First-principles data

Al2SeSCl2 [Pm], +1.2% uniaxial strain parallel to [010] / TASK / threshold energy for strong absorption (10 per micrometer) 6.200 eV / 589 nm reflectivity 8.879 % / n(589 nm) 1.849 / Im(ñ) at 589 nm 0.000 / n(193 nm) 2.546 / Im(ñ) at 193 nm 0.191
RuRhNi2Cu8 [I4/mmm] / r2SCAN / lattice parameter a 3.641 angstrom / c-axis lattice parameter 21.33 angstrom / ρ 9.748 g/cm^3 / ⟨dNN⟩ 2.502 angstrom
Al7As4Sb3 [R3] / HSE06 / computed Eg (direct) 2.403 eV / directionally averaged hole effective mass (harmonic mean) 0.239 m0
MgB2GeO6 [R-3] / MACE-MPA-0 (machine-learned potential) / G_Hill 101.4 GPa / Young's modulus (Voigt–Reuss–Hill average) 250.9 GPa / C11 387.3 GPa / C12 103.7 GPa / C13 62.95 GPa / C33 244.4 GPa
TaNb2Mo3 [P2/m], biaxially strained by -1.5% in the (001) plane / rMS-RPBEl / density of states N(E) averaged over approximately EF ± 0.2 eV 0.635 states/eV per atom
Ni3N [P6_322], biaxially strained by +2% in the (10-10) plane / r2SCAN+rVV10 / density of states N(E) averaged over approximately EF ± 0.2 eV 0.580 states/eV per atom
Na2ThSb2 [P-3m1] / SOGGA11 (remark: doubtful) / directionally averaged hole effective mass (harmonic mean) 0.370 m0
Ga8P7Sb [I-42m], biaxially strained by -0.8% in the (001) plane / LDA / computed band gap 1.2 eV
TiNbAl6 [Cmme], under 8 GPa / LDA (VWN) / computed band gap 0.0 eV
MgPd2Zn [Fm-3m] / MACE-MPA-0 (machine-learned potential) / formation enthalpy -0.7 eV/atom
Ag2Sn2SiGeSe8 [C2], biaxially strained by -3% in the (010) plane / r2SCAN / density of states N(E) averaged over approximately EF ± 0.4 eV 0.364 states/eV per atom / strain-induced change in total energy 2.344 meV atom⁻¹ / direction-averaged in-plane stress σip (positive for tension) -0.432 GPa
Na3Mn2BiO6 [C2], biaxially strained by +2.25% in the (001) plane / mBJ / magnetization M 0.0 μ_B/atom
Hf2ZrSnTe6S2 [P2/m] / HSE06 / density of states N(E) averaged over approximately EF ± 0.4 eV 0.165 states/eV per atom
AgInS2O8 [C2/m] / r2SCAN / lattice parameter a 8.215 angstrom / b-axis lattice constant 5.336 angstrom / c-axis lattice parameter 7.383 angstrom / ρ 4.256 g/cm^3 / ⟨dNN⟩ 1.600 angstrom / ∠(a, c) of the conventional cell 90.12 °
PbHg4S3Te2 [I4/mmm] / MACE-MPA-0 (machine-learned potential) / lowest optical-branch frequency at the BZ center (negative for an imaginary mode) -60.88 cm⁻¹
MnFe3Ni12 [P4/mmm] / PBEsol / volume 11 Å³ per atom
WCo3 [Pm-3n], spins alternating (111) planes / v2-sregTM / density of states N(E) averaged over approximately EF ± 0.2 eV 1.107 states/eV per atom / spin polarisation of the electronic states near the Fermi level -3.78 % / max. atomic spin moment ms 0.051 μ_B
WAg12 [Im-3] / SevenNet-l3i5 (machine-learned potential) / lowest optical-branch frequency at the BZ center (negative for an imaginary mode) 27.18 cm⁻¹
Zr2HfCu3 [P4/mmm] / PBEsol (remark: without LO-TO splitting) / highest phonon wavenumber at q = 0 (without LO–TO splitting) 170 cm⁻¹
TiPt2Al5 [I4/mmm] / EAM (force field) (remark: doubtful: it relaxed to a cell whose proportions differ from the given one's by over 8%; without LO-TO splitting) / highest phonon wavenumber at q = 0 (without LO–TO splitting) 307 cm⁻¹
C5H8BrIN2OTe [P-1] / HSE06+D3(BJ) / volume 14 Å³ per atom
wurtzite AlAs [P6_3mc], -1% uniaxial strain parallel to [0001] / rVV10 / volume 24 Å³ per atom [measured: unstrained AlAs (F-43m): volume 22.67 Å³/atom (diffraction)]
Ni5Si [P-62m], +1.5% uniaxial strain along [11-20] / PET-MAD-S 1.6 (machine-learned potential) / volume 10 Å³ per atom
KAg3CdC6N6 [P312], +1% biaxial strain in the (0001) plane / MACE-MPA-0 (machine-learned potential) (remark: doubtful: it relaxed to a cell whose proportions differ from the given one's by over 8%) / volume 22 Å³ per atom